compound  symmetry  system  method  remark  result  experiment
Li7TaO6  R3  +2.4% uniaxial strain along [0001]  GW (G0W0@PBE)  -  calculated lowest direct band-gap energy E_dir 6.931 eV  -
Mg₂PbSiAs₄  I4̄  -  SevenNet-l3i5 (machine-learned potential)  -  elastic stiffness c44 19.67 GPa; isotropic Poisson ratio (VRH) 0.360; polycrystalline longitudinal sound velocity 3.985 km/s; polycrystalline shear wave velocity 1.862 km/s; ΘD (elastic) 207.8 K  -
Na2InYI6  R3  on the lattice of Na2InBiI6  HSE06  -  calculated lowest direct band-gap energy E_dir 3.555 eV  -
Na2SnGeTe4  Fmm2  -  r²SCAN  -  lowest zone-centre optic mode frequency (negative when imaginary) 24.46 cm-1  -
FeCo intermetallic  Amm2  -  HSE12  doubtful: it relaxed to a cell whose proportions differ from the given one's by over 8%  DOS near EF (about ±0.2 eV) 0.252 states/eV per atom; spin polarization near EF -22.63 %; maximum local spin moment 3.409 Bohr magnetons  FeCo (Pm-3m): ordered moment = 2.9 μB (for Fe)
zircon-type hafnium orthosilicate  -  -2% equibiaxial strain in (110)  HSE06+BSE  -  ground-state direct-exciton binding energy 1.011 eV; lowest bright exciton energy 6.566 eV; n at 589 nm including e–h interaction 2.005  -
titanium carbide (Ti₄C)  Pm3̄m  -  LAK  -  average volume per atom 15.5 Å³/atom  -
Ba2CdAs2  Cmc21  -  PBE0  -  average volume per atom 32.8 Å³/atom  volume = 32.18 Å³/atom (150 K, diffraction)
Mo₃S₅Se  P3m1  -  evGW@r2SCAN  -  calculated energy gap 1.27 eV  -
Sc4HfZrIn2  I4/mmm  -  HSE12s  -  average volume per atom 23.2 Å³/atom  -
MgZn2SSe2  Imm2  -  r²SCAN  -  Tr(κL)/3 at 300 K 12.72 W/m·K; Tr(κL)/3 at 300 K with zero isotopic mass variance 13.29 W/m·K  -
C49 hafnium disilicide  -  pressure: 16 GPa  r²SCAN  -  DOS near EF (about ±0.2 eV) 0.166 states/eV per atom  -